Computed values

| Compound | Space group | Case | Theory | Remark | Result | measured |
|---|---|---|---|---|---|---|
| ZrTi₂C₃ | P3̄m1 | - | PET-MAD-S 1.6 (machine-learned potential) | - | volume 11.2 Å³ per atom | - |
| SnGe₂SiO₈ | P2/m | biaxially strained by +1% in the (001) plane | GW (G₀W₀@PBEsol) | - | computed smallest direct gap 3.596 eV | - |
| MnPtNiGe | F-43m | - | MACE-MPA-0 (machine-learned potential) | without LO-TO splitting | top optical phonon 201 cm⁻¹ | - |
| SnZn₄GeSi₂N₈ | P1 | biaxially strained by -3% in the (001) plane | HSE06@PBE | - | computed smallest direct gap 3.553 eV | - |
| ilmenite-type SnMgO₃ | R3̄ | at a pressure of 2.5 GPa | GGA-PBEsol | - | volume 11.2 Å³ per atom | - |
| Zr4CAs4 | I4/mmm | - | PET-MAD-S 1.6+D3(BJ) (machine-learned potential) | - | volume 25.9 Å³ per atom | - |
| TlCr₂ | I4/mmm | ε_[001] = +1%, uniaxial | SevenNet-0 (machine-learned potential) | - | volume 16.3 Å³ per atom | - |
| HfLi₂O₃ | Immm | - | GGA-PBEsol | - | energy relative to the C2/c order 10.03 meV/atom | - |
| In₃Sc₄YN₈ | Pm | - | MACE-MPA-0 (machine-learned potential) | without LO-TO splitting | top optical phonon 588 cm⁻¹ | - |
| LiPb | P4/mmm | - | r²SCAN | - | volume 22.3 Å³ per atom | LiPb (R-3m): volume = 22.21 Å³/atom (diffraction) |
| zincblende ZnS | - | - | B3PW91 | - | computed band gap 3.58 eV | band gap = 3.6 eV (sphalerite) |
| SnNa₂CSbO₇ | P2₁/m | - | MACE-MPA-0 (machine-learned potential) | - | volume 15.5 Å³ per atom | - |